formula & space group & case & theory & remark & result & measured \\
\hline
ordered CsCl$_{0.5}$Br$_{0.5}$ & P4mm, no. 99 & biaxially strained by -0.5% in the (001) plane & PBE0@PBE & - & calculated band gap 6.34 eV & - \\
ordered Ga$_{0.6}$Al$_{0.4}$Sb$_{0.6}$As$_{0.4}$ & R3m, no. 160 & - & DFT (r2SCAN) & doubtful: it includes the strain energy of another functional's geometry & E$_{form}$ -0.32 eV atom⁻¹ & - \\
rutile TiO$_{2}$ & - & biaxially strained by +2.4% in the (110) plane & DFT (PBEsol) & doubtful & average electron effective mass 0.87 m_e & unstrained TiO2 (anatase, I41/amd): electron mass = 1 m_e (approximate) \\
Ni3Cu5 & Cm & +0.75% biaxial strain in the (001) plane & EAM (force field) & - & volume 11.7 A^3/atom & - \\
Co$_{3}$Ni$_{4}$Ag & P2/m, no. 10 & - & EAM (force field) & - & compression modulus 147 GPa & - \\
ZrGeO4 & Cmmm & - & rigid-ion Morse (force field) & - & volume 11.1 A^3/atom & ZrGeO4 (I41/a): volume = 10.41 Å³/atom (diffraction) \\
ordered W$_{0.25}$Mo$_{0.75}$N & P6$_{3}$mc, no. 186 & - & WC & - & near-Fermi-level density of states (DOS, window half-width ≈ 0.4 eV) 0.394 states/eV per atom & - \\
Rb$_{2}$S$_{3}$ & Cmc2$_{1}$, no. 36 & biaxially strained by -1% in the (100) plane & DFT-LDA & doubtful: the differences between the cells may be largely numerical noise or rounding & average electron effective mass 0.61 m_e & - \\